Calculated properties

## Cu$_{2}$InGaSe$_{4}$ [I-4]
DFT (r2SCAN) results
mean atomic volume: 25 Å³ per atom

## Rb$_{4}$KNaAs$_{2}$ [P-6m2]
hybrid DFT (HSE06) results
mean atomic volume: 39 Å³ per atom

## Hg$_{2}$NCl [P6$_{3}$/mmc]
PET-OMat-S (machine-learned potential) results
mean atomic volume: 28 Å³ per atom

## HfCu2 [P6/mmm]
DFT (r2SCAN) results
mean atomic volume: 15 Å³ per atom

## Sn6Te4Se [C2]
DFT (r2SCAN) results
mean atomic volume: 31 Å³ per atom

## BaMgAg [P4/nmm]
DFT-PBEsol results
mean atomic volume: 30 Å³ per atom

## Cd6S2SeTe3 [Cm]
DFT-PBEsol results
mean atomic volume: 30 Å³ per atom

## LaAuSn [F-43m]
PET-MAD-S 1.6 (machine-learned potential) results
mean atomic volume: 28 Å³ per atom

## Sc$_{3}$GaO [P6$_{3}$/mmc]
DFT (r2SCAN) results
mean atomic volume: 17 Å³ per atom

## BaSrCrNbO$_{6}$ [F-43m]
PBEsol+U results
remark: not the ground state
mean atomic volume: 13 Å³ per atom

## Ba$_{4}$Sn$_{3}$GeO$_{12}$ [P1]
DFT-PBEsol results
mean atomic volume: 18 Å³ per atom

## Mn$_{2}$Au$_{10}$AlIn [I4/mmm]
DFT-PBEsol results
mean atomic volume: 18 Å³ per atom

## Ba$_{2}$AuP [Fm-3m]
r2SCAN+D3(BJ)-ATM+SOC results
mean atomic volume: 30 Å³ per atom

## NaCl-type tin(II) selenide
optB88-vdW results
mean atomic volume: 29 Å³ per atom
lab value: volume 27.27 Å³/atom (diffraction)

## Fe4Pd5 [I4/mmm]
DFT (r2SCAN) results
mean atomic volume: 14 Å³ per atom

## Hf6CoPt [Pm-3]
DFT (r2SCAN) results
mean atomic volume: 19 Å³ per atom

## Ni$_{6}$In$_{2}$N [Fm-3m]
MACE-MPA-0 (machine-learned potential) results
mean atomic volume: 12 Å³ per atom

## ZnVO$_{3}$ [Pnma]
DFT-PBEsol results
mean atomic volume: 9 Å³ per atom

## Pt$_{8}$ZnCd$_{5}$Al$_{2}$ [Amm2]
DFT (r2SCAN) results
mean atomic volume: 16 Å³ per atom

## Ru$_{2}$SnPb$_{3}$ [Fmm2]
DFT (r2SCAN) results
mean atomic volume: 21 Å³ per atom

## GaAl$_{2}$P$_{2}$Sb [Cm]
r2SCAN+SOC results
mean atomic volume: 23 Å³ per atom

## monoclinic double perovskite Sr$_{2}$ScNbO$_{6}$
DFT (r2SCAN) results
mean atomic volume: 13 Å³ per atom

## Fe$_{4}$CoGa [P4/mmm]
DFT-PBEsol results
mean atomic volume: 11 Å³ per atom

## SnPb5SeTe2S3 [Pm]
DFT (r2SCAN) results
mean atomic volume: 31 Å³ per atom

## HgBr2 [P-3m1]
r2SCAN+D3(BJ) results
mean atomic volume: 30 Å³ per atom
lab value: HgBr2 (Cmc21): volume 32.73 Å³/atom (diffraction)

## HAlTeO₅ [#15]
DFT-PBEsol results
mean atomic volume: 12 Å³ per atom

## Au2Cu [I4/mmm]
DFT (r2SCAN) results
mean atomic volume: 16 Å³ per atom

## SrCu2Sn [P63/mmc]
DFT (r2SCAN) results
mean atomic volume: 23 Å³ per atom

## Nb$_{5}$Tl [Cmmm]
HISS+SOC results
mean atomic volume: 18 Å³ per atom

## CaMg$_{2}$CdTe$_{2}$Se$_{2}$ [I4/mmm]
PET-MAD-S 1.6 (machine-learned potential) results
mean atomic volume: 26 Å³ per atom

## γ-TeO2 [P212121]
DFT (r2SCAN) results
mean atomic volume: 16 Å³ per atom
lab value: volume 15.23 Å³/atom (diffraction)

## Cr [Im-3m]
MACE-MPA-0 (machine-learned potential) results
mean atomic volume: 12 Å³ per atom
lab value: volume 11.99 Å³/atom (diffraction)